DFT results

When Cd6Zn2Se5Te3 (space group P3m1) is calculated with PBEsol, the Voigt–Reuss–Hill shear modulus is 15.58 GPa, the VRH Young's modulus is 42.23 GPa, the elastic tensor component C11 is 68.95 GPa, the elastic tensor component C12 is 39.49 GPa, the elastic tensor component C13 is 34.22 GPa and the elastic tensor component C33 is 86.16 GPa. When monoclinic MgBe2SeS2 (space group Cc) (under uniaxial strain of +2.4% in the [001] direction, other dimensions fixed) is calculated with SG4, the lowest zone-center optical phonon frequency (negative if imaginary) is 86.56 1/cm. When trigonal MgCO3 (magnesium carbonate) (space group P321) (+1% [0001] uniaxial strain) is calculated with HSE06, the calculated electronic band gap is 6.90 eV. We ran PBEsol on YAu3Ge (space group P4mm) and found that its volume is 19.7 A^3/atom. We ran SOGGA11 on LiNi2As2 (space group Fmmm) and found that its volume is 15.5 A^3/atom. We ran PBEsol on monoclinic Y2PdSn3 (space group Cm) and found that its compression modulus is 81 GPa. We ran HISS+SOC on orthorhombic Au3Ga2B (space group Pmm2) (at the lattice parameters of Ir3Ga2B) and found that its density of electronic states g(E) within roughly 0.2 eV on either side of the Fermi level is 0.161 states/eV per atom. When trigonal ZrNb3S8 (space group P-3m1) is calculated with rVV10, the density of electronic states g(E) within roughly 0.4 eV on either side of the Fermi level is 0.545 states/eV per atom, the Voigt–Reuss–Hill shear modulus is 30.37 GPa, the VRH Young's modulus is 74.73 GPa, the elastic tensor component C11 is 148.8 GPa, the elastic tensor component C12 is 31.88 GPa and the elastic tensor component C13 is 13.72 GPa. We ran r²SCAN on NaLiSrSiO4 (space group I-4) (-3% biaxial strain in the (001) plane, other dimensions held) and found that its mean distance to the closest neighbouring atom is 1.844 Å, its shortest Si–neighbor distance in the first coordination shell is 1.631 Å and its distance from silicon to the furthest atom in its first coordination sphere is 1.631 Å. We ran HSE06 on cubic ZrV3Ru4 (space group Im-3m) and found that its density of electronic states g(E) within roughly 0.4 eV on either side of the Fermi level is 0.507 states/eV per atom, its spin polarization near EF is 67.96 %, its maximum local spin moment is 1.614 μ_B and its mixing energy relative to VRu and ZrRu in the Pm-3m structure is -21.13 meV/atom. We ran r²SCAN on monoclinic Na2Pb2S3 (space group C2/m) (-0.75% [001] uniaxial strain) and found that its strain energy Es is 0.144 meV/atom and its uniaxial stress (tension positive) is -0.210 GPa. When Nb4Mo (space group I4/m) is calculated with r²SCAN (remark: without LO-TO splitting), the highest Γ-point phonon frequency is 220 1/cm. When VGeS4 (space group I41md) is calculated with PBEsol, the density of electronic states g(E) within roughly 0.4 eV on either side of the Fermi level is 0.484 states/eV per atom and the highest Γ-point phonon frequency of the simulation cell is 414.9 1/cm. When trigonal Cu2ZrBi2 (space group P-3m1) is calculated with PET-OMAD-S (machine-learned potential) (remark: without LO-TO splitting), the highest Γ-point phonon frequency is 203 1/cm. When hexagonal CrAs2 (chromium diarsenide) (space group P-6m2) is calculated with BEEF-vdW, the Voigt–Reuss–Hill shear modulus is 44.01 GPa, the VRH Young's modulus is 113.7 GPa, the elastic tensor component C11 is 120.1 GPa, the elastic tensor component C12 is 67.64 GPa, the elastic tensor component C13 is 52.34 GPa and the elastic tensor component C33 is 265.4 GPa. As measured, unstrained BaMoO4 (I41/a) has a volume of 16.67 Å³/atom (298 K, diffraction). We ran SevenNet-0 (machine-learned potential) on scheelite-type barium molybdate(VI) (space group I41/a) (+1.6% [100] uniaxial strain) and found that its volume is 17.6 A^3/atom. We ran WC on C16 Zr2Ni and found that its density of electronic states g(E) within roughly 0.4 eV on either side of the Fermi level is 1.166 states/eV per atom. We ran LDA on GeSbTe3 (space group P21/m) (at 2 GPa) and found that its lowest zone-center optical phonon frequency (negative if imaginary) is 44.29 1/cm. We ran PBEsol on orthorhombic GaAl3N3P (space group Amm2) (external pressure of 15 GPa) and found that its volume is 11.7 A^3/atom. We ran r²SCAN on monoclinic LiAuPbTe2 (space group P2/c) and found that its ρ_calc is 7.382 g/cm³, its mean distance to the closest neighbouring atom is 2.775 Å, its a-axis length is 7.768 Å, its unit-cell parameter b is 4.915 Å, its unit-cell edge length c is 7.993 Å and its angle between the a and c axes of the conventional cell is 100.8 deg. When orthorhombic BeZnTe2 (space group Pmc21) is calculated with r2SCAN+D4 (remark: doubtful: it includes the strain energy of another functional's geometry), the heat of formation is -0.50 eV atom⁻¹. When rhombohedral lanthanum aluminum oxide (under uniaxial strain of +2.4% in the [1-100] direction, other dimensions fixed) is calculated with r²SCAN, the mean distance to the closest neighbouring atom is 2.039 Å, the shortest O–neighbor distance in the first coordination shell is 1.911 Å and the distance from oxygen to the furthest atom in its first coordination sphere is 1.932 Å. When In2SnBi2 (space group C2/m) is calculated with r2SCAN+SOC (remark: doubtful), the density of electronic states g(E) within roughly 0.2 eV on either side of the Fermi level is 0.459 states/eV per atom. When orthorhombic MgLaMn2Al (space group F222) is calculated with HSE06 (remark: doubtful: this method may have relaxed the cell to another structure than the given one), the magnetization M is 1.77 Bohr magnetons per atom. When tetragonal SrSiP (space group P4/nmm) is calculated with HSE06, the heat of formation is -0.56 eV atom⁻¹. When Mn2CoSn (space group F-43m) is calculated with HSE06, the volume is 15.2 A^3/atom. We ran PBEsol on L12 titanium trialuminide (space group Pm-3m) (sheared by +3% between the [110] and [001] axes) (remark: without LO-TO splitting) and found that its highest Γ-point phonon frequency is 361 1/cm. We ran PBEsol on orthorhombic Lu2ZnSb (space group Amm2) and found that its volume is 22.9 A^3/atom. We ran LDA on cubic CsSrIrH6 (space group F-43m) and found that its volume is 14.2 A^3/atom. We ran HSE06 on tetragonal MgTl2SiS4 (space group I-42m) and found that its electron effective mass is 0.29 m₀. In the lab, unstrained TiO2 (anatase, I41/amd) shows a smallest direct gap of 3.5 eV. When titanium(IV) oxide(B) (space group C2/m) (-0.5% [010] uniaxial strain) is calculated with HSE06, the calculated direct gap Eg,dir is 4.602 eV. We ran PBEsol+SOC on trigonal WVS3Se (space group P3m1) ((0001)-plane biaxial strain: +1%) and found that its density of electronic states g(E) within roughly 0.2 eV on either side of the Fermi level is 0.371 states/eV per atom, its maximum local spin moment is 0.689 μ_B and its highest atom-resolved orbital moment mL in absolute value is 0.006 μ_B.